Q: What does GFN1-xTB (tight binding) give for trigonal MoSi5C6 (P3m1)?
A: The volume per atom is 11.7 A^3/atom.

Q: What does DFT-PBEsol give for tetragonal LaCuS2 (P-421m)?
A: The volume per atom is 22.3 A^3/atom.
In experiments on LaCuS2 (P21/c), the volume is 20.86 Å³/atom (diffraction).

Task: estimate the DFT (LDA) result for AuRhIn2 (P4/mmm).
Answer: volume per atom 17.4 A^3/atom

Q: What does DFT-r2SCAN give for monoclinic Sr6SSe3Te2 (C2/m)?
A: The volume per atom is 32.6 A^3/atom.